Calculated properties

Calculations on ZnSe in I-4m2 with BLYP yield a mean atomic volume of 25.3 Å³/atom. Experiment gives ZnSe (F-43m) a volume of 22.55 Å³/atom (diffraction). Calculations on a neutral Al vacancy (site 2 of 2) in InAl2GaO6 in R3 (40-atom cell, from the pure elements) with PET-OMat-S (machine-learned potential) yield an energy of formation of 11.34 eV.